formula, space group, method, V/N [Å^3/atom], lab value
yttrium iron carbide (YFeC2), Amm2, SOGGA11, 12.4, -
C4H8CuN2O4, P21/c, HSE06+D3, 8.3, "volume = 8.43 Å³/atom (298 K, diffraction)"